{"compound": "AlScO3", "space_group": "R3c, #161", "method": "PBE", "density [g/cm³]": 3.963, "mean nearest-neighbor separation [Å]": 1.928, "unit-cell parameter a [Å]": 5.111, "c [Å]": 13.32, "average distance from the Al site to its 6 nearest neighbors [Å]": 1.943, "experiment": "AlScO3 (perovskite, Pnma): density 4.28 g/cm³"}
{"compound": "TaSi4C5", "space_group": "P3m1, #156", "system": "-0.75% (0001) biaxial strain", "method": "r2SCAN", "DOS within ~0.2 eV of E_F [states/eV per atom]": 0.266, "strain energy per atom [meV per atom]": 2.269, "mean in-plane stress σ_∥ (positive = tensile) [GPa]": -4.184}
{"compound": "ZnAgYP2", "space_group": "P3m1, #156", "system": "with the lattice vectors of LaAgZnP2", "method": "PBEsol", "calculated min. direct gap [eV]": 0.558}
{"compound": "AlHf6SiC4", "space_group": "P-6m2, #187", "method": "PET-MAD-S 1.6 (machine-learned potential)", "mean atomic volume [Å3/atom]": 14.8}
{"compound": "ZnTe", "space_group": "P6422, #181", "method": "SevenNet-0 (machine-learned potential)", "mean atomic volume [Å3/atom]": 26.7, "experiment": "ZnTe (F-43m): volume 28.08 Å³/atom (diffraction)"}
{"compound": "VNbTi2S8", "space_group": "Pmmm, #47", "system": "+1.5% [010]/[100] shear strain", "method": "PBE", "DOS within ~0.4 eV of E_F [states/eV per atom]": 0.474, "spin polarization ratio near the Fermi energy [%]": 31.16, "largest atomic spin magnetic moment [μB]": 0.848, "strain energy per atom [meV per atom]": 0.688, "σ_shear [GPa]": 0.751}
{"compound": "NiAlF5", "space_group": "C2/m", "system": "+1.6% biaxial strain in the (001) plane", "method": "PBEsol", "remark": "doubtful", "strain energy per atom [meV per atom]": 3.970}
{"compound": "Al3P2As", "space_group": "P3m1", "system": "+0.8% biaxial strain in the (0001) plane", "method": "LDA", "harmonic mean of the directional hole effective masses [m₀]": 0.304, "strain energy per atom [meV per atom]": 1.513, "mean in-plane stress σ_∥ (positive = tensile) [GPa]": 1.444}
{"compound": "GeC", "space_group": "R-3m, #166", "system": "with the lattice vectors of SiC", "method": "PET-OMat-S (machine-learned potential)", "bulk modulus B [GPa]": 229}
{"compound": "nitratine (NaNO3)", "space_group": "R-3c, #167", "system": "+1.5% (11-20) biaxial strain", "method": "PBE", "calculated band gap [eV]": 2.96}
{"compound": "HgCd3STe3", "space_group": "Ima2, #46", "method": "Stillinger-Weber (force field)", "bulk modulus B [GPa]": 47}
{"compound": "HgPbSSe", "space_group": "P3m1, #156", "method": "PBE", "calculated band gap [eV]": 0.22}
{"compound": "HgAg2SiO4", "space_group": "Pc, #7", "method": "SevenNet-l3i5 (machine-learned potential)", "bulk modulus B [GPa]": 75}
{"compound": "Co2Cu2PAs", "space_group": "P4mm, #99", "method": "PBEsol", "DOS within ~0.2 eV of E_F [states/eV per atom]": 0.629}
{"compound": "ZrSSe", "space_group": "P3m1, #156", "method": "PBE+D3(BJ)", "remark": "without LO-TO splitting", "top zone-centre optical mode [cm-1]": 310}
{"compound": "Cu2AlSe2", "space_group": "I4/mmm", "method": "PBE", "DOS within ~0.2 eV of E_F [states/eV per atom]": 0.379}
{"compound": "Cd6SeSTe4", "space_group": "C222, #21", "method": "MS2", "electron effective mass m* [m₀]": 0.08}
{"compound": "Sn2S3Se", "space_group": "P3m1, #156", "system": "-3.6% (0001) biaxial strain", "method": "PBE+D3(BJ)", "remark": "doubtful: the gap is so narrow that the bands may be inverted", "harmonic mean of the directional hole effective masses [m₀]": 0.438}
{"compound": "CuZn2GaS4", "space_group": "I-42m", "system": "+2% uniaxial strain along [001]", "method": "r2SCAN", "electron effective mass m* [m₀]": 0.19}
{"compound": "PtHfS2Se2", "space_group": "Pm, #6", "system": "+6.75% [010]/[100] shear strain", "method": "r2SCAN+rVV10", "remark": "without LO-TO splitting", "top zone-centre optical mode [cm-1]": 333}
{"compound": "Sc2InGaO6", "space_group": "P-3m1", "method": "PBEsol", "electron effective mass m* [m₀]": 0.28}
{"compound": "MoTaTe4", "system": "isolated sheet, biaxial in-plane strain ε = +3%", "method": "PBE", "mean nearest-neighbor separation [Å]": 2.782, "thickness excluding van der Waals radii [Å]": 3.622, "shortest center-to-vertex distance in the Te coordination polyhedron [Å]": 2.775, "longest Te–X distance (X = first-shell neighbor) [Å]": 2.823}
{"compound": "PbSiN2", "space_group": "P3m1, #156", "method": "MACE-MPA-0+D3(BJ) (machine-learned potential)", "elastic modulus C11 [GPa]": 191.9, "elastic modulus C12 [GPa]": 70.51, "elastic modulus C13 [GPa]": 7.04, "elastic modulus C33 [GPa]": 19.42, "elastic modulus C44 [GPa]": -2.19}
{"compound": "Sn3SeTe2", "space_group": "C2/m, #12", "method": "PET-OMat-S (machine-learned potential)", "formation energy from the elements [eV/atom]": -0.34}
{"compound": "NbTaK2O6", "space_group": "P4/mmm, #123", "system": "uniaxially strained by -1.2% along [001]", "method": "PBEsol", "calculated band gap [eV]": 1.51, "experiment": "unstrained KTa0.5Nb0.5O3 (alloy): band gap 3.6 eV"}
{"compound": "Ga3Cd5", "space_group": "R-3m, #166", "method": "rSCAN", "remark": "doubtful: it includes the strain energy of another functional's geometry", "formation energy from the elements [eV/atom]": 0.10}
{"compound": "chalcopyrite MgSiN2", "system": "+2.25% biaxial strain in (001), no Poisson relaxation", "method": "PBE", "mean nearest-neighbor separation [Å]": 1.875, "shortest center-to-vertex distance in the N coordination polyhedron [Å]": 1.781, "longest N–X distance (X = first-shell neighbor) [Å]": 1.781}
{"compound": "GaFe2N", "space_group": "P21, #4", "system": "+2% (010) biaxial strain", "method": "PBEsol", "longest Ga–X distance (X = first-shell neighbor) [Å]": 2.191, "lattice strain Δd/d_0 of the (010) planes [%]": -1.771}
{"compound": "Pb4NF4Cl", "space_group": "Cm", "method": "rVV10", "density [g/cm³]": 7.090, "mean nearest-neighbor separation [Å]": 2.333, "unit-cell parameter a [Å]": 9.192, "cell length b [Å]": 8.141, "c [Å]": 5.981, "β (conventional cell) [°]": 92.92}
{"compound": "AlCo", "space_group": "R-3m, #166", "method": "PBE", "remark": "doubtful", "DOS within ~0.2 eV of E_F [states/eV per atom]": 0.863}
{"compound": "Ba2YTaF12", "space_group": "C222", "system": "-1% uniaxial strain along [010]", "method": "HSE06@PBE", "calculated band gap [eV]": 7.37}
{"compound": "SnSiO4", "space_group": "I41md", "method": "HSE06@PBE", "calculated min. direct gap [eV]": 4.563}